DFT results

PET-OMAD-S (machine-learned potential) gives orthorhombic SrZrGe₂Si₂ in No. 44 (remark: without LO-TO splitting) a highest optical phonon frequency at Γ of 420 cm^-1.
PET-OMat-S (machine-learned potential) predicts that tetragonal Ag₂GaFeTe₄ (silver gallium iron telluride) in No. 82 (remark: without LO-TO splitting) has a highest optical phonon frequency at Γ of 207 cm^-1.
GGA-PBEsol predicts that a sheet of ZnCl2 (remark: without LO-TO splitting) has a highest optical phonon frequency at Γ of 278 cm^-1.
LDA predicts that ZB indium(III) arsenide (uniaxial [111] strain of +0.75%) (remark: without LO-TO splitting) has a highest optical phonon frequency at Γ of 214 cm^-1. In the lab, unstrained InAs (F-43m) shows a highest zone-centre phonon of 221.8 cm⁻¹ (polycrystal, 295 K, micro-Raman).
SevenNet-l3i5+D3(BJ) (machine-learned potential) predicts that Zr2Se3S in Cm (remark: without LO-TO splitting) has a highest optical phonon frequency at Γ of 324 cm^-1.
GGA-PBEsol gives tetragonal Ba₂ZrPbO₆ (barium zirconium lead oxide) in No. 87 (remark: without LO-TO splitting) a highest optical phonon frequency at Γ of 720 cm^-1.
GGA-PBEsol gives cubic NaSrIn₃P₄ (sodium strontium indium phosphide) in No. 215 (remark: without LO-TO splitting) a highest optical phonon frequency at Γ of 362 cm^-1.
r²SCAN predicts that tetragonal zirconium oxysulfide (uniaxial [110] strain of -1%) (remark: without LO-TO splitting) has a highest optical phonon frequency at Γ of 586 cm^-1.
MACE-MPA-0 (machine-learned potential) predicts that monoclinic ordered Cd₀.₈Zn₀.₂Te in No. 8 (remark: without LO-TO splitting) has a highest optical phonon frequency at Γ of 159 cm^-1.
PET-OMat-S (machine-learned potential) predicts that rhombohedral Li₂BiNbO₆ (lithium bismuth niobium oxide) in No. 148 (remark: without LO-TO splitting) has a highest optical phonon frequency at Γ of 725 cm^-1.
MACE-MPA-0+D3(BJ) (machine-learned potential) predicts that rutile stannic oxide (under 4 GPa) (remark: without LO-TO splitting) has a highest optical phonon frequency at Γ of 753 cm^-1. In the lab, SnO2 (rutile, P42/mnm) at ambient pressure shows a highest zone-centre phonon of 777 cm⁻¹ (single crystal, B2g mode).
LDA predicts that tetragonal TiSnSi₂O₈ in No. 115 (remark: without LO-TO splitting) has a highest optical phonon frequency at Γ of 1165 cm^-1.
SevenNet-0 (machine-learned potential) gives rhombohedral NaNbWO₆ (sodium niobium tungsten oxide) in No. 146 (remark: without LO-TO splitting) a highest optical phonon frequency at Γ of 954 cm^-1.
LDA predicts that orthorhombic hafnium germanate in No. 65 (biaxial ε_∥ = -1%, (001) plane) (remark: without LO-TO splitting) has a highest optical phonon frequency at Γ of 841 cm^-1.
GGA-PBE gives cubic Ca-Au-Ag compound Ca₂AuAg in No. 225 (remark: without LO-TO splitting) a highest optical phonon frequency at Γ of 196 cm^-1.
GGA-PBE predicts that trigonal barium disilicide in No. 164 (remark: without LO-TO splitting) has a highest optical phonon frequency at Γ of 390 cm^-1. Experimentally, BaSi2 (orthorhombic, Pnma) has a highest zone-centre phonon of 486 cm⁻¹ (film, Raman microscopy).
PET-OMat-S (machine-learned potential) predicts that trigonal ordered Mg₀.₅Cd₀.₅Te in No. 156 (remark: without LO-TO splitting) has a highest optical phonon frequency at Γ of 237 cm^-1.
vdW-DF-cx predicts that LiCl in P63mc (remark: without LO-TO splitting) has a highest optical phonon frequency at Γ of 357 cm^-1. In the lab, LiCl (Fm-3m) shows a highest zone-centre phonon of 201 cm⁻¹ (film, far-infrared transmission).
GGA-PBEsol gives Ga2AlAs2Sb in P3m1 (remark: without LO-TO splitting) a highest optical phonon frequency at Γ of 331 cm^-1.
GGA-PBEsol gives tetragonal CdZn₂S₂Se in No. 119 (uniaxial [100] strain of +1%) (remark: without LO-TO splitting) a highest optical phonon frequency at Γ of 304 cm^-1.
LDA predicts that trigonal Cd₃Se₂Te in No. 156 (biaxial ε_∥ = +3%, (0001) plane) (remark: without LO-TO splitting) has a highest optical phonon frequency at Γ of 192 cm^-1.
r²SCAN predicts that tetragonal Al₃As₂Sb in No. 119 (remark: without LO-TO splitting) has a highest optical phonon frequency at Γ of 374 cm^-1.
rigid-ion Morse (force field) predicts that rhombohedral aluminium oxide in No. 160 (uniaxial [0001] strain of -1.2%) (remark: without LO-TO splitting) has a highest optical phonon frequency at Γ of 887 cm^-1. In experiments on unstrained Al2O3 (corundum, R-3c), the highest zone-centre phonon is 751 cm⁻¹ (ceramic, Raman backscattering).
PET-OMat-S+D3(BJ) (machine-learned potential) predicts that hexagonal ordered W₀.₅Mo₀.₅Se₂ in No. 187 (biaxial ε_∥ = -0.75%, (0001) plane) (remark: without LO-TO splitting) has a highest optical phonon frequency at Γ of 349 cm^-1.